| compound | space group | system | method | remark | result | experiment |
|---|---|---|---|---|---|---|
| chalcopyrite silver aluminum telluride | - | gallium substituting for silver, 1 in 8 | r2SCAN+D3(BJ)-ATM | - | calculated largest energy gap near the Fermi level 0.470 eV; calculated HOMO-LUMO energy gap ΔE<sub>HL</sub> 0.470 eV | undoped AgAlTe2 (I-42d): band gap 2.3 eV |
| ordered SnPtS<sub>3.5</sub>Te<sub>0.5</sub> | Cm | - | DFT-HSE06 | - | calculated largest energy gap near the Fermi level 1.166 eV; calculated HOMO-LUMO energy gap ΔE<sub>HL</sub> 1.166 eV | - |
| CaV2O5 | Pmmn | Ta substituting for V, 1 in 8 | DSH | doubtful: the moment doesn't fit the electron count, so bands are partly filled on this k-mesh | calculated largest energy gap near the Fermi level 3.362 eV; calculated HOMO-LUMO energy gap ΔE<sub>HL</sub> 0.000 eV; net magnetic moment of the simulation cell (spin only) 1 Bohr magnetons; maximum spin magnetic moment on a single atom 1.081 Bohr magnetons | - |
| zinc-blende GaP | F-43m | - | HISS | - | calculated largest energy gap near the Fermi level 2.568 eV; calculated HOMO-LUMO energy gap ΔE<sub>HL</sub> 2.568 eV | band gap 2.26 eV (cubic, 300 K) |
| antiperovskite Ca3SnO | Pm-3m | S substituting for Sn, 1 in 7 | DFT-HSE06 | - | calculated largest energy gap near the Fermi level 0.554 eV; calculated HOMO-LUMO energy gap ΔE<sub>HL</sub> 0.000 eV | - |
| Mg2GaAl3O8 | R3m | - | DFT-HSE06 | - | calculated largest energy gap near the Fermi level 5.470 eV; calculated HOMO-LUMO energy gap ΔE<sub>HL</sub> 5.470 eV | - |
| calcium silicon nitride | Pna2<sub>1</sub> | - | BLYP | - | calculated largest energy gap near the Fermi level 3.526 eV; calculated HOMO-LUMO energy gap ΔE<sub>HL</sub> 3.526 eV | CaSiN2 (orthorhombic, Pbca): optical gap 4.16 eV (powder, diffuse reflection spectrum) |
| CsScS<sub>2</sub> | P6<sub>3</sub>/mmc | - | DD-RSH-CAM | - | calculated largest energy gap near the Fermi level 3.323 eV; calculated HOMO-LUMO energy gap ΔE<sub>HL</sub> 3.323 eV | - |
| Ga<sub>3</sub>Al<sub>4</sub>N<sub>7</sub> | Cm | iron substituting for gallium (site 3 of 3), 1 in 6 | DSH | - | calculated largest energy gap near the Fermi level 4.448 eV; calculated HOMO-LUMO energy gap ΔE<sub>HL</sub> 4.448 eV; net magnetic moment of the simulation cell (spin only) 5 Bohr magnetons; maximum spin magnetic moment on a single atom 4.284 Bohr magnetons | - |
| Cu2ZnSnS4 | I-4 | Sc substituting for Zn, 1 in 4 | DFT-r2SCAN | - | calculated largest energy gap near the Fermi level 0.459 eV; calculated HOMO-LUMO energy gap ΔE<sub>HL</sub> 0.000 eV | - |
| CsInBr<sub>3</sub> | R-3 | aluminum substituting for indium (site 1 of 2), 1 in 6 | DFT-r2SCAN | - | calculated largest energy gap near the Fermi level 1.315 eV; calculated HOMO-LUMO energy gap ΔE<sub>HL</sub> 1.315 eV | - |
| Cu<sub>3</sub>NbS<sub>3</sub>Se | R3m | - | DFT-r2SCAN | - | calculated largest energy gap near the Fermi level 1.728 eV; calculated HOMO-LUMO energy gap ΔE<sub>HL</sub> 1.728 eV | - |
| ZrP2O7 | Pnnm | As substituting for P, 1 in 8 | MGGAC | - | calculated largest energy gap near the Fermi level 5.269 eV; calculated HOMO-LUMO energy gap ΔE<sub>HL</sub> 5.269 eV | - |
| IrSF | - | Pb substituting for Ir in a sheet, 1 in 12 | r2SCAN+rVV10 | - | calculated largest energy gap near the Fermi level 1.376 eV; calculated HOMO-LUMO energy gap ΔE<sub>HL</sub> 0.000 eV | - |
| ordered Ba<sub>0.5</sub>Sr<sub>0.5</sub>AgTeF | P4mm | bismuth substituting for tellurium (site 2 of 2), 1 in 8 | DFT-HSE06 | - | calculated largest energy gap near the Fermi level 1.486 eV; calculated HOMO-LUMO energy gap ΔE<sub>HL</sub> 0.000 eV; maximum spin magnetic moment on a single atom 0.264 Bohr magnetons | - |
| ordered Cd<sub>0.25</sub>Zn<sub>0.75</sub>S<sub>0.625</sub>Te<sub>0.375</sub> | P3m1 | - | HSE12s | - | calculated largest energy gap near the Fermi level 0.637 eV; calculated HOMO-LUMO energy gap ΔE<sub>HL</sub> 0.637 eV | - |
| Cd6S5Se | P-4m2 | In substituting for Cd (site 1 of 3), 1 in 12 | DFT-HSE06 | - | calculated largest energy gap near the Fermi level 1.420 eV; calculated HOMO-LUMO energy gap ΔE<sub>HL</sub> 0.000 eV | - |
| mercury(II) oxide | P3<sub>2</sub>21 | titanium substituting for mercury, 1 in 12 | DFT-HSE06 | - | calculated largest energy gap near the Fermi level 1.869 eV; calculated HOMO-LUMO energy gap ΔE<sub>HL</sub> 1.869 eV | undoped HgO (Pnma): band gap 2.15 eV (300 K) |
| ordered InTe<sub>0.25</sub>Se<sub>0.375</sub>S<sub>0.375</sub> | - | neutral tellurium vacancy defect (site 2 of 2) in a sheet, 32-atom cell | DFT-HSE06 | - | calculated largest energy gap near the Fermi level 1.184 eV; calculated HOMO-LUMO energy gap ΔE<sub>HL</sub> 1.184 eV | - |
| ordered Rb<sub>0.5</sub>K<sub>0.5</sub>MgH<sub>3</sub> | P4/mmm | - | r2SCAN0 | - | calculated largest energy gap near the Fermi level 4.557 eV; calculated HOMO-LUMO energy gap ΔE<sub>HL</sub> 4.557 eV | - |
| ordered Sn<sub>0.0625</sub>Si<sub>0.4375</sub>Ge<sub>0.5</sub> | P3m1 | - | mBJ | - | calculated largest energy gap near the Fermi level 0.745 eV; calculated HOMO-LUMO energy gap ΔE<sub>HL</sub> 0.745 eV | - |
| WZ gallium arsenide | - | - | DFT-HSE06 | - | calculated largest energy gap near the Fermi level 1.370 eV; calculated HOMO-LUMO energy gap ΔE<sub>HL</sub> 1.370 eV | GaAs (sphalerite, F-43m): band gap 1.43 eV (at Γ) |
| BaHgSnS<sub>4</sub> | Ama2 | potassium substituting for barium, 1 in 4 | DFT-PBEsol | - | calculated largest energy gap near the Fermi level 1.865 eV; calculated HOMO-LUMO energy gap ΔE<sub>HL</sub> 0.000 eV | undoped BaHgSnS4 (Ama2): band gap 2.77 eV (powder) |
| copper aluminum ditelluride | I-42d | - | DFT-HSE06 | - | calculated largest energy gap near the Fermi level 2.173 eV; calculated HOMO-LUMO energy gap ΔE<sub>HL</sub> 2.173 eV | band gap 2.06 eV (chalcopyrite, 300 K) |
| ordered Cd<sub>0.5</sub>Hg<sub>0.5</sub>S<sub>0.5</sub>Te<sub>0.5</sub> | I2<sub>1</sub>2<sub>1</sub>2<sub>1</sub> | neutral mercury vacancy defect, 32-atom cell | N12 | - | calculated largest energy gap near the Fermi level 0.213 eV; calculated HOMO-LUMO energy gap ΔE<sub>HL</sub> 0.000 eV | - |
| stannite copper zinc germanium sulfide | - | rhenium substituting for zinc, 1 in 5 | HISS | doubtful: the cell isn't fully relaxed | calculated largest energy gap near the Fermi level 0.865 eV; calculated HOMO-LUMO energy gap ΔE<sub>HL</sub> 0.865 eV; net magnetic moment of the simulation cell (spin only) 1 Bohr magnetons; maximum spin magnetic moment on a single atom 0.435 Bohr magnetons | undoped Cu2ZnGeS4 (stannite, I-42m): band gap 2.25 eV (300 K, direct) |
| YSc<sub>3</sub>Al<sub>2</sub>N<sub>6</sub> | P2/m | neutral aluminum vacancy defect, 24-atom cell | DFT-HSE06 | - | calculated largest energy gap near the Fermi level 0.385 eV; calculated HOMO-LUMO energy gap ΔE<sub>HL</sub> 0.000 eV; net magnetic moment of the simulation cell (spin only) 2.998 Bohr magnetons; maximum spin magnetic moment on a single atom 0.451 Bohr magnetons | - |
| Sc<sub>3</sub>InAl<sub>2</sub>N<sub>6</sub> | Cm | neutral aluminum antisite on the scandium site (site 3 of 3), 36-atom cell | DFT-HSE06 | - | calculated largest energy gap near the Fermi level 2.637 eV; calculated HOMO-LUMO energy gap ΔE<sub>HL</sub> 2.637 eV | - |
| rhombohedral lanthanum gallate | - | - | Hartree-Fock | - | calculated largest energy gap near the Fermi level 14.61 eV; calculated HOMO-LUMO energy gap ΔE<sub>HL</sub> 14.61 eV | LaGaO3 (orthorhombic perovskite, Pnma): band gap 4.4 eV |
| NaAg<sub>3</sub>HfS<sub>4</sub> | P-43m | neutral hafnium vacancy defect, 36-atom cell | AM05 | - | calculated largest energy gap near the Fermi level 1.503 eV; calculated HOMO-LUMO energy gap ΔE<sub>HL</sub> 0.000 eV | - |
| InGa<sub>6</sub>P<sub>2</sub>As<sub>5</sub> | Cm | neutral gallium vacancy defect (site 6 of 6), 42-atom cell | mBEEF | - | calculated largest energy gap near the Fermi level 0.979 eV; calculated HOMO-LUMO energy gap ΔE<sub>HL</sub> 0.000 eV | - |
| CaMoO4 | C2/m | W substituting for Mo (site 1 of 2), 25% W | DFT-PBEsol | - | calculated largest energy gap near the Fermi level 4.026 eV; calculated HOMO-LUMO energy gap ΔE<sub>HL</sub> 4.026 eV | undoped CaMoO4 (I41/a): band gap 3.87 eV (powder, optical band gap) |